First-principles data

formula, space group, system, method, remark, result, measured
MnFeNi2, Pmmm, on the lattice of MnFePt2, PW91, -, magnetization M 0.00 μB/atom, -
Ga₃GdO₆, "C2/m, monoclinic", -, HSEsol, -, maximum local spin moment 6.865 Bohr magnetons, -
ilmenite-type zinc metatitanate, "R3̄, rhombohedral", (112̄0)-plane biaxial strain: +1.2%, DFT-PBEsol, -, E(ε) − E(0) 2.210 meV per atom; mean in-plane normal stress in the tension-positive convention 3.298 GPa, -
MnAs2O6, P-31m, -, DFT-PBE, -, unit cell dimension a 4.885 Å; lattice parameter c 4.738 Å; mass density 5.102 g/cm^3; ⟨dNN⟩ 1.908 Å, "a = 4.796, c = 4.692 Å (neutron powder diffraction)"
VTaO₅, "I4mm, tetragonal", -, DFT-HSE06, -, theoretical Eg 1.37 eV, -
V₂GeO, "Cmmm, orthorhombic", -, PBE+U, -, average DOS within approximately ±0.2 eV of the Fermi level 0.588 states/eV per atom; Fermi velocity averaged over the Fermi surface 3.197 10⁵ m/s, -
Nb₂TaC₃, "Immm, orthorhombic", (100)-plane biaxial strain: -1.2%, DFT-PBE, -, average DOS within approximately ±0.2 eV of the Fermi level 0.333 states/eV per atom; E(ε) − E(0) 6.731 meV per atom; mean in-plane normal stress in the tension-positive convention -7.960 GPa, -
Al₃GaN₄, "P4̄3m, cubic", -, PBEsol0, -, theoretical smallest direct gap 5.303 eV, "Al0.75Ga0.25N (alloy, wurtzite, P63mc): band gap = 5.25 eV (film, 300 K, deep-UV photoluminescence)"
Sn₃Sr₂BaO₉, "P4/mmm, tetragonal", (001)-plane biaxial strain: +1.5%, rigid-ion Morse (force field), -, volume per atom 13.9 Å³ per atom, -
Zr₂SrPbO₆, "P4/mmm, tetragonal", -, DFT-PBEsol, doubtful, effective mass of electrons 0.82 m₀, -
NiPd, "P3̄m1, trigonal", (0001)-plane biaxial strain: -2%, DFT-PBEsol, -, (0001) out-of-plane strain 2.015 %, -
omega-phase titanium, -, -, DFT-PBE, -, ρ × λ parallel to the c axis 17.15 10⁻¹⁶ Ω m², -
orthorhombic tantalum(V) nitride, -, (001)-plane biaxial strain: -2.4%, DFT-PBE, -, first-shell N bond distance (max.) 2.248 Å; (001) out-of-plane strain 2.022 %, -
molybdenum disulphide, -, "2D sheet, biaxial strain ε∥ = +0.8%", DFT-PBEsol, -, electron affinity (EA) 4.26 eV, -
SnHf₃O₈, "Amm2, orthorhombic", -, SCAN, -, theoretical Eg 3.57 eV, -
zinc thioaluminate, -, 2D sheet, DFT-PBE, -, average DOS within approximately ±0.2 eV of the Fermi level 0.158 states/eV per atom, -
Fe₄NiCo₃, "Im3̄m, cubic", -, EAM (force field), -, volume per atom 11.4 Å³ per atom, -
AlSc₅N₆, "P2/m, monoclinic", -, PET-MAD-S 1.6 (machine-learned potential), -, ΔHf -2.05 eV atom⁻¹, -
SbAsN₂, -, 2D sheet, DFT-PBE, -, unit cell dimension a 5.161 Å; b 5.181 Å; ⟨dNN⟩ 1.953 Å; vertical height h between the lowest and highest atoms 2.483 Å; minimum first-shell coordination distance d_min of As 1.900 Å; first-shell As bond distance (max.) 1.948 Å, -
SiGe, "Imm2, orthorhombic", -, DFT-r2SCAN, -, volume per atom 21.4 Å³ per atom, -
Sn₂PtLu, "P4/mmm, tetragonal", -, WC, -, average DOS within approximately ±0.2 eV of the Fermi level 0.452 states/eV per atom; Fermi velocity averaged over the Fermi surface 7.021 10⁵ m/s, -
Pb₂SbNbTe₆, "P3̄m1, trigonal", -, DFT-PBEsol, -, volume per atom 33.3 Å³ per atom, -
FeCu₃Sb₂, "P4mm, tetragonal", -, DFT-r2SCAN, -, average DOS within approximately ±0.2 eV of the Fermi level 0.413 states/eV per atom; spin polarization near EF -30.11 %; maximum local spin moment 2.940 Bohr magnetons, -
FeNi, "Pm3̄m, cubic", at a pressure of 7.5 GPa, DFT (LDA), -, average DOS within approximately ±0.2 eV of the Fermi level 1.521 states/eV per atom; spin polarization near EF -83.68 %; maximum local spin moment 2.568 Bohr magnetons, "Fe0.5Ni0.5 (alloy, Fm-3m) at ambient pressure: ordered moment = 2.6 μB (for Fe, neutron diffraction and magnetometry)"
zinc blende aluminum arsenide, "F4̄3m, cubic", at a pressure of 6 GPa, PBE+D4, -, theoretical Eg 1.35 eV, AlAs (F-43m) at ambient pressure: band gap = 2.16 eV (approximate)
2H delafossite copper indium oxide, -, -, PET-MAD-S 1.6 (machine-learned potential), -, lowest zone-center optical phonon frequency (negative if imaginary) 35.72 cm-1, -
Hg₆YLu, "R3̄m, rhombohedral", -, MACE-MPA-0 (machine-learned potential), without LO-TO splitting, top zone-centre optical mode 113 cm-1, -
Pt₂PdRuGe₄, "Pm, monoclinic", -, DFT-PBEsol, -, theoretical Eg 0.00 eV, -
MgAuGa, I-4m2, -, PET-MAD-S 1.6 (machine-learned potential), -, ΔHf -0.11 eV atom⁻¹, -
SnNb, "P6₃mc, hexagonal", -, DFT-PBE, -, average DOS within approximately ±0.2 eV of the Fermi level 1.371 states/eV per atom, -
GeBiSbS₄, "I4̄m2, tetragonal", -, DFT-PBEsol, -, ΔHf -0.22 eV atom⁻¹, -
RhPt2Ni, P3m1, -, LAK, -, magnetization M 0.78 μB/atom, -